Simulation summary

| Formula | Space group | Case | Method | Result | lab value |
|---|---|---|---|---|---|
| α-quartz silicon(IV) oxide | - | -4.5% biaxial strain in the (0001) plane, other dimensions held | HSEsol | calculated E$_{g}$^dir 8.052 eV | unstrained SiO2 (P42/mnm): optical gap 8.75 eV (single crystal, 290 K, optical absorption threshold) |
| NiPt$_{2}$Rh | P3m1 | - | PET-OMat-S (machine-learned potential) | bulk modulus 222 GPa | - |
| Cd$_{4}$TeS$_{3}$ | P-43m | +2.4% uniaxial strain along [111] | PET-MAD-S 1.6+D3(BJ) (machine-learned potential) | lowest zone-center optical phonon frequency (negative if imaginary) 42.53 cm⁻¹ | - |
| CrTa$_{2}$C$_{2}$ | R-3m | - | PBEsol | D(E$_{F}$) 0.579 states/eV per atom; degree of spin polarisation around E$_{F}$ 62.02 %; largest single-site spin moment (m$_{max}$) 1.267 Bohr magnetons | - |